DFT-HSE06 predicts that the (10-11) surface of ilmenite-type ZnSnO3 (R-3) (8.7 Å film) has a calculated smallest direct gap of 2.994 eV. When bulk ZnSnO3 (R-3) is measured, the band gap is 3.7 eV (powder, optical absorption).
HISS gives the Cl1 K1 Mo1 O5 P1 (100) surface (P4/nmm) (d$_{slab}$ = 6.4 Å) a net moment of 0.1 μB/atom.
TASK predicts that stannite Cu2CdSiTe4 (I-42m) has a calculated widest gap near the Fermi level of 1.145 eV and a calculated gap between filled and empty levels of 1.145 eV.
DFT-r2SCAN predicts that the C1 Mn6 N2 (11$\bar{2}$0) surface (P$\bar{3}$1m) (d$_{slab}$ = 7.1 Å) has a net moment of 2.1 μB/atom.